First-principles data

InAl3P4 (Pm) by PBEsol → volume 21.6 Å³/atom
MgZn6O7 (R3m), biaxially strained by +2% in the (0001) plane by PBEsol → volume 12.1 Å³/atom
Sb2AlGaN4 (Pm) by SevenNet-l3i5 (machine-learned potential) → volume 15.0 Å³/atom
PbSn3S4 (R-3m), at 3 gigapascals by CHGNet 0.3.0 (machine-learned potential) (remark: doubtful: it relaxed to a cell whose proportions differ from the given one's by over 8%) → volume 23.6 Å³/atom
LaY2GaO6 (P3m1) by r2SCAN → volume 13.3 Å³/atom
K3W4O12 (Im-3m) by PBE → volume 12.8 Å³/atom
GdCuSb2 (P4/nmm), biaxially strained by -1.5% in the (100) plane by CHGNet 0.3.0 (machine-learned potential) → volume 23.1 Å³/atom
cubic VN by r2SCAN → volume 8.7 Å³/atom [expt.: volume = 8.82 Å³/atom (293 K, diffraction)]